- marcasite-type ruthenium diphosphide (Pnnm): DFT (LDA) formation energy -0.72 eV/atom
- jamesonite (Pb4FeSb6S14): PBE0 volume 25.1 Å³/atom [experimental value: volume 23.81 Å³/atom (diffraction)]
- beta-sulfate of potash: DFT (LDA) (remark: without LO-TO splitting) highest zone-center phonon 1169 cm-1 [experimental value: highest zone-centre phonon 1146 cm⁻¹ (powder, Raman)]
- Li2GeO3 (lithium metagermanate) (Cmc21): HSEsol volume 10.3 Å³/atom [experimental value: volume 10.66 Å³/atom (diffraction)]
- intermetallic RbBi2 (Fd-3m): AM05 formation energy -0.33 eV/atom
- antifluorite potassium selenide (Fm-3m), cell and ions relaxed in r2SCAN+rVV10: GLLB-SC calculated band gap 5.54 eV
- PdSe (palladium(II) selenide) (P42/mbc), geometry optimized with r2SCAN: GLLB-SC calculated band gap 0.33 eV [experimental value: PdSe (B34, P42/m): band gap 0.2 eV (polycrystal, thermal gap, n-type)]
- Cs2AgBiBr6 (CABB) (Fm-3m): LAK isotropic shear modulus 8.76 GPa, isotropic Young's modulus 23.5 GPa, isotropic Poisson's ratio 0.342, elastic constant C11 42.1 GPa, elastic constant C12 16.2 GPa, elastic constant C13 16.2 GPa [experimental value: Young's modulus 22.6 GPa, C11 44.52 GPa (single crystal, inelastic X-ray scattering), C12 19.4 GPa (single crystal, 293 K, Brillouin light scattering)]
- CdCl2 (cadmium(II) chloride) (R-3m): optB86b-vdW lattice constant a 3.842 Å, lattice constant c 17.514 Å [experimental value: a = 3.85, c = 17.46 Å (CdCl2 type)]
- CrS (chromium monosulfide) (C2/c): PET-OMATPES (a learned potential that was trained on r²SCAN), at its own relaxed structure and not DFT's (remark: in space group P6_3/mmc) volume 16.7 Å³/atom [experimental value: CrS (P63/mmc): volume 14.81 Å³/atom (diffraction)]
- trirutile nickel tantalate: r²SCAN, with HSE06's ε∞ static dielectric constant 29.5 [experimental value: static permittivity 25 (ceramic, microwave frequency)]
- hcp lutetium: BLYP longitudinal speed of sound 2.95 km/s, transverse speed of sound 1.75 km/s, Debye temperature 186 K [experimental value: longitudinal speed of sound 2.765 km/s (293 K), transverse speed of sound 1.574 km/s (293 K), Debye temperature 166 K (approximate value)]
- zinc-blende gallium antimonide (F-43m): r²SCAN0 Debye temperature 286 K [experimental value: Debye temperature 269 K (cubic, 300 K)]
- Zn2MoO4(TeO3) (P21): HSE06, corrected for spin-orbit coupling formation energy -1.56 eV/atom
- indium(III) antimonide-I: rVV10 formation energy -0.08 eV/atom [experimental value: formation enthalpy -30.5 kJ/mol (cubic, 298 K)]
- rock-salt calcium telluride: OFR2 calculated least direct gap 2.83 eV